ordered CsCl0.5Br0.5 (C2/m) was studied in DFT-PBEsol, where its volume per atom equals 43.6 Å³ per atom.
Within DFT-PBEsol, Zr3Sn (Fm-3m) (+3% uniaxial strain along [111]) is found to have a volume per atom of 21.6 Å³ per atom. In experiments on unstrained Zr3Sn (Pm-3n), the volume is 22.31 Å³/atom (diffraction).
InP (Pa-3) was studied in DFT-PBEsol, where its volume per atom equals 23.0 Å³ per atom. Measurements on InP (F-43m) find a volume of 25.41 Å³/atom (diffraction).
C4Cs4CuRh (P-3m1) was studied in DFT-PBEsol, where its volume per atom equals 27.6 Å³ per atom.
Within PBE+D3(BJ), PdS2 (Pbca) (uniaxially strained by -3% along [001]) is found to have a volume per atom of 17.8 Å³ per atom. When unstrained PdS2 (Pbca) is measured, the volume is 18.99 Å³/atom (diffraction).
Ge9Pb (Imm2) (uniaxially strained by -4.5% along [100]) was studied in DFT-PBE, where its volume per atom equals 25.0 Å³ per atom.
Within DFT-PBEsol, O6Sr2TiZr (P4/mmm) is found to have a volume per atom of 13.0 Å³ per atom.
AlGa6InN8 (Pm) ((010) in-plane biaxial strain of -0.5%) was studied in DFT-PBEsol, where its volume per atom equals 11.6 Å³ per atom.
Within PBE+D3(BJ), PSe3Ti (R-3) is found to have a volume per atom of 21.1 Å³ per atom.
Within DFT-r2SCAN, dhcp Al (initial symmetry P63/mmc) is found to have a volume per atom of 15.9 Å³ per atom. As measured, Al (Fm-3m) has a volume of 16.41 Å³/atom (diffraction).
TiPtCuAl3 (Amm2) (at 1.5 GPa) was studied in PET-MAD-S 1.6 (machine-learned potential), where its volume per atom equals 14.3 Å³ per atom.
Within DFT-PBE, AsCaCdI (Pmm2) (P = 1 GPa) is found to have a volume per atom of 38.0 Å³ per atom.